DFT results

According to optB88-vdW, trigonal Hf₄Ga₂CN (P3̄m1, No. 164) (in the unit cell of Ti₄Ga₂CN) has a computed bandgap of 0.00 eV. According to DFT (r2SCAN), tetragonal Cs₂AuCl (P4/mmm, No. 123) (remark: without LO-TO splitting) has a highest phonon wavenumber at q = 0 (without LO–TO splitting) of 113 cm-1. At the DFT (LDA) level, tetragonal PtIr₂CuAl₄ (P4mm, No. 99) shows a mean density of states in a window of roughly ±0.2 eV centred on EF of 0.300 states/eV per atom. According to r2SCAN+rVV10, tetragonal Ir₂CuZn (P4mm, No. 99) (uniaxial strain ∥ [100]: +0.75%) has a computed bandgap of 0.00 eV. At the DFT (PBEsol) level, tetragonal Ti₄GaGe (P4/mmm, No. 123) shows an E_f of -0.47 eV/atom. According to DFT (r2SCAN), tetragonal SnSi₆C (P4̄2m, No. 111) has a mean atomic volume of 18.7 Å^3/atom. At the vdW-DF3-opt1 level, ZrTi2N3 (P4/mmm) shows an E_f of -1.97 eV/atom. According to DFT (PBEsol), tetragonal La₃ZnCd₂ (P4/mmm, No. 123) has a computed bandgap of 0.00 eV. According to hybrid DFT (HSE06), rhombohedral RbClF₆ (R3̄m, No. 166) (in the unit cell of RbBrF₆) has a computed min. direct gap of 4.560 eV. According to r2SCAN+SOC, monoclinic CdZn₃Hg₂S₅Se (Cm, No. 8) (+3.6% equibiaxial strain in (001)) has a strain energy per atom of 20.40 meV/atom and a mean in-plane stress σ∥ (positive = tensile) of 3.881 GPa. At the DFT (PBEsol) level, LaPtNi (Imma) shows a mean atomic volume of 17.7 Å^3/atom. According to MS2, rhombohedral Ga₇N₃Sb₄ (R3, No. 146) (remark: doubtful: it includes the strain energy of another functional's geometry) has an E_f of 0.00 eV/atom. At the MACE-MPA-0 (machine-learned potential) level, CdHgTe2 (Pmm2) shows a mean atomic volume of 36.9 Å^3/atom. According to DFT (PBEsol), monoclinic strontium titanate (SrTiO₃) (P2₁/m, No. 11) (+3% [001] uniaxial strain, lateral dimensions fixed) has a lowest ω_opt(Γ) (< 0 if imaginary) of 59.32 cm-1, a direction-averaged optical dielectric constant of 3.550 and a n∞ (orientational average) of 1.884. Measurements on unstrained SrTiO3 (cubic perovskite, Pm-3m) find an electronic permittivity of 5.1 (single crystal, ellipsometry). Measurements on unstrained SrTiO3 (cubic, Pm-3m) find a refractive index of 2.38 (at 656.3 nm). According to DFT (PBEsol), K2LiOCl (P4/mmm) has a n∞ (orientational average) of 1.679 and a birefringence Δn (ne − no) of -0.057. According to HISS+SOC, orthorhombic zirconia (ZrO₂) (Pnma, No. 62) has a computed bandgap of 6.70 eV. Experimentally, ZrO2 (phase not stated) has a band gap of 5.6 eV. According to hybrid DFT (HSE06), V₂CSn MAX phase (P6₃/mmc, No. 194) has a mean atomic volume of 13.3 Å^3/atom. At the DFT (PBEsol) level, Sr2SnS3 (C2/c) shows a direction-averaged optical dielectric constant of 7.476 and a n∞ (orientational average) of 2.734. At the DFT (r2SCAN) level, Ba2Cu3AgO4 (C2/m) (remark: without LO-TO splitting) shows a highest phonon wavenumber at q = 0 (without LO–TO splitting) of 622 cm-1. At the DFT (r2SCAN) level, Pb4SnS4Se (R-3m) (+2% biaxial strain in the (0001) plane) shows a computed bandgap of 0.21 eV. At the DFT (r2SCAN) level, trigonal HfTi₂C₃ (P3̄m1, No. 164) shows an E_f of -0.81 eV/atom. At the hybrid DFT (HSE06) level, monoclinic iridium pernitride (IrN₂) (P2₁/c, No. 14) shows a mean atomic volume of 9.0 Å^3/atom. According to DFT (LDA), tetragonal ordered Sn₀.₅Si₀.₅P (I4̄2d, No. 122) has a mean density of states in a window of roughly ±0.2 eV centred on EF of 0.143 states/eV per atom. At the AK13 level, tetragonal ordered NaIn₀.₅Ga₀.₅S₂ (I4̄, No. 82) shows a computed min. direct gap of 3.927 eV.